{"compound": "rhombohedral VAlGe2", "space_group": "R3m", "method": "TPSS", "remark": "doubtful", "electronic DOS in a window of about ±0.2 eV centered on the Fermi energy [states/eV per atom]": 0.663}
{"compound": "TiN", "method": "rSCAN", "electronic DOS in a window of about ±0.2 eV centered on the Fermi energy [states/eV per atom]": 0.409, "Fermi velocity averaged over the Fermi surface [10⁵ m/s]": 7.277}
{"compound": "B11 CuTi", "method": "GGA-PBE", "electronic DOS in a window of about ±0.2 eV centered on the Fermi energy [states/eV per atom]": 0.618}
{"compound": "trigonal MoTiSe3Te", "space_group": "P3m1", "system": "on the lattice of WMoSe3Te", "method": "DFT-LDA", "electronic DOS in a window of about ±0.2 eV centered on the Fermi energy [states/eV per atom]": 0.323}
{"compound": "cubic Al2Mo", "space_group": "Fm-3m", "method": "GGA-PBE", "electronic DOS in a window of about ±0.2 eV centered on the Fermi energy [states/eV per atom]": 0.941, "Fermi velocity averaged over the Fermi surface [10⁵ m/s]": 3.945, "spin polarization near the Fermi level [%]": -18.24, "largest single-site spin moment (m_max) [μB]": 0.904}
{"compound": "orthorhombic PtZrSi4", "space_group": "Amm2", "system": "at 6 GPa", "method": "WC", "electronic DOS in a window of about ±0.2 eV centered on the Fermi energy [states/eV per atom]": 0.453}
{"compound": "tetragonal CuGeSeTe", "space_group": "P4/mmm", "method": "DFT-LDA", "electronic DOS in a window of about ±0.2 eV centered on the Fermi energy [states/eV per atom]": 0.482, "Fermi velocity averaged over the Fermi surface [10⁵ m/s]": 6.073}
{"compound": "CuAl2", "space_group": "I4/mmm", "system": "+2.4% biaxial strain in the (001) plane, other dimensions held", "method": "PW91", "electronic DOS in a window of about ±0.2 eV centered on the Fermi energy [states/eV per atom]": 0.365, "Fermi velocity averaged over the Fermi surface [10⁵ m/s]": 11.29}
{"compound": "body-centered cubic Na", "method": "PBE+D3(BJ)", "electronic DOS in a window of about ±0.2 eV centered on the Fermi energy [states/eV per atom]": 0.440, "Fermi velocity averaged over the Fermi surface [10⁵ m/s]": 10.82, "ħω_p (directional average) [eV]": 6.265, "⟨ρλ⟩ (orientational average) [10⁻¹⁶ Ω m²]": 13.24, "experiment": "plasma energy 5.7 eV (by fitting optical data)"}
{"compound": "ZrHf3Si4", "space_group": "Pmm2", "system": "at 3 GPa", "method": "GGA-PBE", "electronic DOS in a window of about ±0.2 eV centered on the Fermi energy [states/eV per atom]": 0.452}
{"compound": "L12 Fe3Pt", "space_group": "Pm-3m", "method": "rVV10", "electronic DOS in a window of about ±0.2 eV centered on the Fermi energy [states/eV per atom]": 1.164, "Fermi velocity averaged over the Fermi surface [10⁵ m/s]": 3.018, "spin polarization near the Fermi level [%]": -55.76, "largest single-site spin moment (m_max) [μB]": 2.700, "experiment": "ordered moment 2.7 μB (Cu3Au type, for Fe, 4.2 K, atomically ordered)"}
{"compound": "hexagonal InCu2Ag3", "space_group": "P-6m2", "system": "+3% biaxial strain in the (0001) plane", "method": "SCAN", "electronic DOS in a window of about ±0.2 eV centered on the Fermi energy [states/eV per atom]": 0.273}
{"compound": "hexagonal GeSe", "space_group": "P6_3/mmc", "method": "rVV10", "electronic DOS in a window of about ±0.2 eV centered on the Fermi energy [states/eV per atom]": 0.109, "G_VRH [GPa]": 29.88, "VRH Young's modulus [GPa]": 75.65, "structural energy difference relative to the Pnma form [meV per atom]": 73.68, "Voigt-Reuss-Hill Poisson ratio ν_VRH": 0.266, "isotropic aggregate VP [km/s]": 4.240}
{"compound": "orthorhombic BAlNSb", "space_group": "Pmm2", "method": "GGA-PBE", "electronic DOS in a window of about ±0.2 eV centered on the Fermi energy [states/eV per atom]": 0.276, "Fermi velocity averaged over the Fermi surface [10⁵ m/s]": 6.719}
{"compound": "monoclinic NiIrRu2", "space_group": "P2/m", "system": "at 10 GPa", "method": "DFT-LDA", "electronic DOS in a window of about ±0.2 eV centered on the Fermi energy [states/eV per atom]": 1.137, "Fermi velocity averaged over the Fermi surface [10⁵ m/s]": 4.120}
{"compound": "tetragonal MoZrC2", "space_group": "P4/mmm", "method": "r2SCAN meta-GGA", "electronic DOS in a window of about ±0.2 eV centered on the Fermi energy [states/eV per atom]": 0.411, "Fermi velocity averaged over the Fermi surface [10⁵ m/s]": 6.507, "G_VRH [GPa]": 186.3, "VRH Young's modulus [GPa]": 457.3, "C11 [GPa]": 501.6, "C12 [GPa]": 206.7}
{"compound": "α-Fe", "method": "WC", "electronic DOS in a window of about ±0.2 eV centered on the Fermi energy [states/eV per atom]": 0.968, "Fermi velocity averaged over the Fermi surface [10⁵ m/s]": 4.034, "spin polarization near the Fermi level [%]": 46.54, "largest single-site spin moment (m_max) [μB]": 2.193, "experiment": "ordered moment 2.2 μB (for Fe, neutron scattering)"}
{"compound": "monoclinic PtMoTe4", "space_group": "P2/m", "method": "DFT-LDA", "electronic DOS in a window of about ±0.2 eV centered on the Fermi energy [states/eV per atom]": 0.683}
{"compound": "HfTiW2Si4", "space_group": "Pmm2", "method": "GGA-PBEsol", "electronic DOS in a window of about ±0.2 eV centered on the Fermi energy [states/eV per atom]": 0.459}
{"compound": "orthorhombic ordered Hf0.5Ti0.5N", "space_group": "Pmmn", "system": "-2% biaxial strain in the (001) plane", "method": "r2SCAN meta-GGA", "electronic DOS in a window of about ±0.2 eV centered on the Fermi energy [states/eV per atom]": 0.344, "strain energy [meV per atom]": 15.76, "mean in-plane stress σ∥ (positive = tensile) [GPa]": -12.18}
{"compound": "rhombohedral HfPdO3", "space_group": "R-3", "method": "PW91", "electronic DOS in a window of about ±0.2 eV centered on the Fermi energy [states/eV per atom]": 1.082}
{"compound": "CoPd2NiGe4", "space_group": "Pm", "system": "-1.5% uniaxial strain along [001]", "method": "DFT-LDA", "electronic DOS in a window of about ±0.2 eV centered on the Fermi energy [states/eV per atom]": 0.317, "strain energy [meV per atom]": 1.240, "σ_uniaxial (tensile > 0) [GPa]": -1.821}
{"compound": "orthorhombic Al3CoTaTi", "space_group": "Amm2", "method": "WC", "electronic DOS in a window of about ±0.2 eV centered on the Fermi energy [states/eV per atom]": 0.449}
{"compound": "orthorhombic NbHfSi2", "space_group": "Pmmm", "method": "revPBE", "electronic DOS in a window of about ±0.2 eV centered on the Fermi energy [states/eV per atom]": 0.540, "Fermi velocity averaged over the Fermi surface [10⁵ m/s]": 5.319}